C9H5N (P-1, #2) (+3% (010) biaxial strain) was studied in rVV10 (remark: doubtful: the cell may not be fully relaxed), where its mean electron effective mass equals 1.94 m_e.
Ge2H6O2S (Cmcm, #63) (uniaxially strained by -2.25% along [010]) was studied in rVV10, where its mean electron effective mass equals 0.76 m_e.
RbInI4O12 (C2) (-0.5% biaxial strain in the (001) plane) was studied in GGA-PBEsol, where its mean electron effective mass equals 1.75 m_e.
Within r²SCAN, BaYSe2Cl (P4/mmm, #123) is found to have a mean electron effective mass of 0.40 m_e.
Within r²SCAN+D3(BJ), CuNCO (Cmcm, #63) (8 GPa) is found to have a mean electron effective mass of 0.53 m_e.
Within HSEsol, C14H12N2S4 (P-1, #2) (remark: doubtful) is found to have a mean electron effective mass of 1.91 m_e.
Bi2O2Se (I4/mmm, #139) (+0.75% shear deformation between [001] and [100]) was studied in HSE06, where its mean electron effective mass equals 0.19 m_e. Measurements on unstrained Bi2O2Se (tetragonal anti-ThCr2Si2 type, I4/mmm) find an electron mass of 0.17 m_e (single crystal, in the basal plane, Shubnikov-de Haas).
Within r²SCAN, kyanite (Al2SiO5) (P-1) (+1.5% uniaxial strain along [010]) is found to have a mean electron effective mass of 0.42 m_e.